DFT results

Within PBEsol, trigonal HfTiSi₂C₄ (P3m1) is found to have an electron effective mass of 0.59 mₑ. Within r2SCAN, W2Co4CuNi (P4/nmm) is found to have an atomic volume of 12 Å3/atom. rhombohedral copper aluminum diselenide (R3m) was studied in vdW-DF-cx, where its atomic volume equals 22 Å3/atom. In the lab, CuAlSe2 (I-42d) shows a volume of 21.54 Å³/atom (diffraction). rhombohedral Bi₂S₂Se (R3̄m) was studied in r2SCAN+D3(BJ) (remark: without LO-TO splitting), where its top zone-centre optical mode equals 261 cm^-1. orthorhombic PbSn₂HgSe₄ (Cmmm) was studied in MGGAC, where its theoretical bandgap energy equals 0.0 eV. Within Stillinger-Weber (force field), cubic Hg₄STe₃ (P4̄3m) (under biaxial strain of +1.5% in the (001) plane) is found to have a strain energy of 2.288 meV per atom and an average of the two in-plane principal stresses (tension taken as positive) of 0.771 GPa. trigonal Ca₂PI (P3m1) was studied in SCAN, where its atomic volume equals 33 Å3/atom. In experiments on Ca2PI (R-3m), the volume is 29.75 Å³/atom (diffraction). Pb2Ti4O9F2 (C2/m) (+2% biaxial strain in the (010) plane, other dimensions held) was studied in PBEsol, where its direction-averaged hole mass mh (harmonic mean) equals 3.131 mₑ and its average of the two in-plane principal stresses (tension taken as positive) equals 4.522 GPa.